{"compound": "Sb(SeO4)F3", "space_group": "P212121", "method": "HSE06+D3", "volume per atom [Å^3/atom]": 14.8}
{"compound": "Y2InGaGe (yttrium indium gallium germanide)", "space_group": "Pmc2_1", "system": "(121)-oriented surface", "method": "DFT-r2SCAN", "surface formation energy [J/m^2]": 1.12}
{"compound": "ZnAlPSe", "space_group": "R3m", "system": "(01-18) surface", "method": "DFT-r2SCAN", "surface formation energy [J/m^2]": 0.73}
{"compound": "Zr4AsTe5", "space_group": "C2/m", "method": "DFT-r2SCAN", "E_surf for the lowest-energy termination of the most easily formed face [J/m^2]": 0.26, "WF of the most easily formed facet in its most stable termination [eV]": 4.62}
{"compound": "LaVSb3 (lanthanum vanadium antimonide)", "space_group": "Pbcm", "method": "r2SCAN+rVV10", "shear modulus [GPa]": 41, "Young's modulus [GPa]": 103}
{"compound": "Mg24CdZn7Te32", "space_group": "P-43m", "method": "HSEsol", "calculated Eg^SOC [eV]": 2.42, "mass density [g/cc]": 4.24, "energy relative to competing phases [meV atom⁻¹]": 13}
{"compound": "CaLaAl", "space_group": "P63/mmc", "method": "r2SCAN, from the Fermi surface", "average plasma frequency [eV]": 0.93}
{"compound": "MgInGaO4 (magnesium indium gallium oxide)", "space_group": "R3m", "method": "DD-r2SCANH with spin-orbit coupling", "energy by which the lowest direct gap exceeds the band gap with the DD-r2SCANH functional [eV]": 0.16}
{"compound": "Hf6Al7 intermetallic", "space_group": "R-3m", "method": "DFT-r2SCAN", "shear modulus [GPa]": 97, "Young's modulus [GPa]": 232}
{"compound": "W2B", "space_group": "I4/mcm", "system": "(312) surface", "method": "DFT-r2SCAN", "work function Φ [eV]": 4.57}
{"compound": "CaLa2Ni6 intermetallic", "space_group": "P6/mmm", "method": "DFT-r2SCAN", "shear modulus [GPa]": 33, "Young's modulus [GPa]": 88}
{"compound": "Pb15OsTe24 (lead osmium telluride)", "space_group": "P1", "method": "r2SCAN+rVV10", "formation energy from the elements [eV per atom]": -0.26}
{"compound": "In4SnSe8 (indium tin selenide)", "space_group": "R3m", "method": "r2SCAN+rVV10", "formation energy from the elements [eV per atom]": -0.61}
{"compound": "BaRhAs2 (barium rhodium arsenide)", "space_group": "Cmcm", "system": "(150)-oriented surface", "method": "r2SCAN+rVV10", "surface formation energy [J/m^2]": 0.89}
{"compound": "Sc11Rh4Al9 intermetallic", "space_group": "Cmmm", "method": "DFT-r2SCAN", "volume per atom [Å^3/atom]": 18.7}
{"compound": "Ba15CdO4F24(010) surface", "space_group": "Cm", "method": "DFT-r2SCAN", "surface formation energy [J/m^2]": 0.43}
{"compound": "DyMn2O5 (dysprosium manganese oxide)", "space_group": "Pbam", "method": "r2SCAN+U", "volume per atom [Å^3/atom]": 10.9}
{"compound": "Nb4Al2C", "space_group": "Fd-3m", "system": "(111) surface", "method": "DFT-r2SCAN", "surface formation energy [J/m^2]": 2.12}
{"compound": "AlGeP", "space_group": "P3m1", "method": "r2SCAN+rVV10", "mass density [g/cc]": 3.40, "energy relative to competing phases [meV atom⁻¹]": 63, "cohesive energy [eV per atom]": 4.21}
{"compound": "Li5Ga4 intermetallic", "space_group": "P-3m1", "method": "r2SCAN+rVV10", "calculated band gap [eV]": 0.00}
{"compound": "Ca2MgCu2 intermetallic", "space_group": "P4/mbm", "method": "r2SCAN+rVV10", "formation energy from the elements [eV per atom]": -0.07}
{"compound": "α-PbSnF4", "method": "DD-RSH-CAM", "calculated fundamental gap at the DD-RSH-CAM level [eV]": 5.49, "experiment": "PbSnF4 (fluorite, Fm-3m): band gap 3.5 eV (quenched to room temperature)"}
{"compound": "Sm8Pd7GaSb16 (samarium palladium gallium antimonide)", "space_group": "I-4m2", "system": "NSP calculation", "method": "DFT-r2SCAN", "volume per atom [Å^3/atom]": 24.2}
{"compound": "VRuP (vanadium ruthenium phosphide)", "space_group": "Pnma", "method": "DFT-r2SCAN", "mass density [g/cc]": 7.64, "energy relative to competing phases [meV atom⁻¹]": -65, "cohesive energy [eV per atom]": 5.58, "N(EF) [per eV per atom]": 0.26}
{"compound": "CdZn2S3 (cadmium zinc sulfide)", "space_group": "Cmc2_1", "system": "(100)-oriented surface", "method": "r2SCAN+rVV10", "surface formation energy [J/m^2]": 0.60}
{"compound": "ScHf3N4 (scandium hafnium nitride)", "space_group": "Pm-3m", "system": "elements: metals", "method": "DFT-r2SCAN", "formation energy E_f of the most favorable swap defect between two different elements [eV]": 0.04}
{"compound": "Rb2CuVS4 (rubidium copper vanadium sulfide)", "space_group": "Fddd", "method": "DFT-r2SCAN", "shear modulus [GPa]": 11, "Young's modulus [GPa]": 28}
{"compound": "CdZn4O5 (cadmium zinc oxide)", "space_group": "I-4m2", "method": "HSE06+D3", "volume per atom [Å^3/atom]": 12.4}
{"compound": "RbAlF4 (rubidium aluminum fluoride)", "space_group": "P4/mbm", "method": "r2SCAN+rVV10", "shear modulus [GPa]": 39, "Young's modulus [GPa]": 96}
{"compound": "CaF2", "space_group": "Fm-3m", "system": "no spin", "method": "DFT-r2SCAN", "volume per atom [Å^3/atom]": 13.4, "experiment": "CaF2 (Fm-3m): volume 13.50 Å³/atom (100 K, diffraction)"}
{"compound": "In5Sn6 intermetallic", "space_group": "C2/m", "system": "(010)-oriented surface", "method": "RPBE", "work function Φ [eV]": 3.69}
{"compound": "Fe4Co5", "space_group": "I4/mmm", "method": "r2SCAN+rVV10", "volume per atom [Å^3/atom]": 11.2}